First-principles data

According to r2SCAN, trigonal KBaCu (space group P-3m1) has a heat of formation of -0.02 eV atom⁻¹.
According to r²SCANh, orthorhombic CaTi2O5 (space group Pbam) has a heat of formation of -3.44 eV atom⁻¹.
According to r²SCAN+U, triclinic CaCo5O10 (space group P1) has a heat of formation of -1.33 eV atom⁻¹.
According to r2SCAN, full-Heusler Fe2TiGe has a heat of formation of -0.29 eV atom⁻¹.
According to r2SCAN, YZrSi2O3N3 (space group Cc) has a heat of formation of -2.48 eV atom⁻¹.
According to r2SCAN, triclinic Mg5Mo4Re2O24 (space group P-1) has a heat of formation of -2.30 eV atom⁻¹.
According to r²SCAN+rVV10, monoclinic Dy7S6F9 (space group C2/m) (NM calculation) has a heat of formation of -3.61 eV atom⁻¹.
At the r2SCAN level, tetragonal Sn5GeSi2 (space group I-4) shows a heat of formation of 0.10 eV atom⁻¹.
According to r2SCAN, rhombohedral SrPbLa2Ni2Ru2O12 (space group R3) has a heat of formation of -2.09 eV atom⁻¹.
At the r2SCAN level, hexagonal PbLaY3Ge3O13 (space group P63) shows a heat of formation of -2.79 eV atom⁻¹.
According to r2SCAN, tetragonal RuGaAl (space group P4/nmm) has a heat of formation of -0.56 eV atom⁻¹.
At the HSEsol level, orthorhombic InAl3N4 (space group Pmn21) shows a heat of formation of -1.19 eV atom⁻¹.
According to r²SCAN+U, Zn2W3O8 (space group P213) has a heat of formation of -1.81 eV atom⁻¹.
According to r2SCAN, Ti2WAl (space group P4/mmm) has a heat of formation of -0.29 eV atom⁻¹.
According to r²SCAN+rVV10, Li3TlF6 (space group Pna21) has a heat of formation of -2.74 eV atom⁻¹.
According to r2SCAN, monoclinic Dy6WO12 (space group P21/c) has a heat of formation of -3.62 eV atom⁻¹. Experimentally, Dy6WO12 (phase not stated) has a formation enthalpy of -6543 kJ/mol (298 K).
According to r2SCAN, tetragonal Zr4Nb4Ni (space group I4/mmm) has a heat of formation of -0.01 eV atom⁻¹.
According to r2SCAN, monoclinic Sc3AsSe2 (space group C2/c) has a heat of formation of -1.78 eV atom⁻¹.
According to r2SCAN, orthorhombic ScWB4 (space group Cmmm) has a heat of formation of -0.61 eV atom⁻¹.
At the r2SCAN level, LiCoO2 (space group Pnma) shows a heat of formation of -1.70 eV atom⁻¹. In the lab, LiCoO2 (R-3m) shows a formation enthalpy of -679.6 kJ/mol (powder, 300 K).
According to r²SCAN+rVV10, Hg2ZnAs2 (space group P212121) has a heat of formation of 0.01 eV atom⁻¹.
At the r2SCAN level, tetragonal Gd2Ta2O5N2 (space group I4122) shows a heat of formation of -2.91 eV atom⁻¹.
According to r2SCAN, tetragonal CaIr2Si2 (space group I4/mmm) has a heat of formation of -1.02 eV atom⁻¹.
At the r2SCAN level, trigonal ScZr4B4C3 (space group P-3m1) shows a heat of formation of -0.96 eV atom⁻¹.
At the r2SCAN level, hexagonal SiO2 (space group P6122) shows a heat of formation of -3.05 eV atom⁻¹. In the lab, SiO2 (α quartz, P3121) shows a formation enthalpy of -911 kJ/mol (298.15 K).
At the r2SCAN level, half-Heusler HfPtGe (space group F-43m) shows a heat of formation of -1.09 eV atom⁻¹.
According to r2SCAN, monoclinic Bi2ThO4F2 (space group C2/c) has a heat of formation of -2.66 eV atom⁻¹.
At the r²SCAN+rVV10 level, monoclinic Be2SiS4 (space group P21) shows a heat of formation of -0.99 eV atom⁻¹.
According to r²SCAN+rVV10, trigonal HgSb2 (space group P-3m1) has a heat of formation of 0.04 eV atom⁻¹.
At the r²SCAN+rVV10 level, monoclinic WSeS (space group Cm) shows a heat of formation of -0.77 eV atom⁻¹.
At the r2SCAN level, monoclinic LuHO (space group P21/c) shows a heat of formation of -2.42 eV atom⁻¹.
According to HSEsol, orthorhombic CsSmSiS4 (space group P212121) has a heat of formation of -1.64 eV atom⁻¹.